First-principles data

| Crystal | Symmetry | System | experimental value | Functional | Remark | Result |
|---|---|---|---|---|---|---|
| rhombohedral Mn1 S2 Te1 | R-3m, No. 166 | +1% (0001) biaxial strain | - | r2SCAN | doubtful | element-resolved orbital moment for the most magnetic element 0.003 Bohr magnetons; energy difference ΔE with respect to the unstrained lattice 1.500 meV atom⁻¹; average of the two in-plane principal stresses (tension taken as positive) 1.041 GPa |
| orthorhombic intermetallic TaRhCu2Ni2 | Imm2, No. 44 | - | - | PBEsol | - | min. optical phonon freq. at Γ (imag. as negative) 96.31 cm⁻¹ |
| rhombohedral Co4Ga3Ge (cobalt gallium germanide) | R3, No. 146 | - | - | HSE06 | - | net spin moment 0.62 Bohr magnetons per atom |
| Hf5Ni3 | P4/mmm | on the lattice of Ti5Ni3 | - | PBEsol | - | DOS near EF (about ±0.2 eV) 0.800 states/eV per atom |
| tetragonal intermetallic WMo2Ni2 | I4mm, No. 107 | -1.6% [001] uniaxial strain | - | PET-MAD-S 1.6 (machine-learned potential) | - | energy difference ΔE with respect to the unstrained lattice 3.985 meV atom⁻¹; tension-positive uniaxial stress -5.899 GPa |
| orthorhombic MgCa2ZnO4 (magnesium calcium zinc oxide) | Pmm2, No. 25 | - | - | rev-vdW-DF2 | - | average volume per atom 14.1 Å³ per atom |
| tetragonal ScU3Cu8Si8 (scandium uranium copper silicide) | I4mm, No. 107 | - | - | HSE06 | - | theoretical energy band gap 0.00 eV |
| tetragonal intermetallic Co2NiGa | P4/mmm, No. 123 | - | - | PET-OMat-S (machine-learned potential) | doubtful: the cell is unstable against strain in DFT | K0 172 GPa |
| tetragonal Ag1 Li2 Na1 Rb4 Te4 | I-42m, No. 121 | - | - | HSE06 | - | formation energy from the elements -1.05 eV atom⁻¹ |
| CaGa2 | R-3m | - | - | AM05 | - | DOS near EF (about ±0.2 eV) 0.567 states/eV per atom; ⟨vF⟩ 6.392 10⁵ m/s |
| trigonal intermetallic AuPd2CuSn2 | P3m1, No. 156 | uniaxial strain ∥ [1-100]: +1%, transverse dimensions constant | - | HSE12 | - | DOS near EF (about ±0.2 eV) 0.233 states/eV per atom; energy difference ΔE with respect to the unstrained lattice 1.014 meV atom⁻¹; tension-positive uniaxial stress 1.813 GPa |
| orthorhombic O5 Sb2 | Pbam, No. 55 | - | O5 Sb2 (C2/c): volume 11.37 Å³/atom (diffraction) | SevenNet-0 (machine-learned potential) | - | average volume per atom 12.7 Å³ per atom |
| MgZn4SSe4 | I-4m2 | - | - | GW (G₀W₀@HSE06) | - | theoretical minimum direct band gap 3.138 eV |
| orthorhombic KNaNb2O6 (potassium sodium niobium oxide) | Pmm2, No. 25 | - | - | MACE-MPA-0 (machine-learned potential) | - | average volume per atom 13.4 Å³ per atom |
| cubic intermetallic CrNi2Al | Fm-3m, No. 225 | - | - | PBEsol | - | net spin moment 0.79 Bohr magnetons per atom |
| Ti6CrNi5 | Cmmm | - | - | PBEsol | without LO-TO splitting | highest phonon wavenumber at q = 0 (without LO–TO splitting) 315 cm⁻¹ |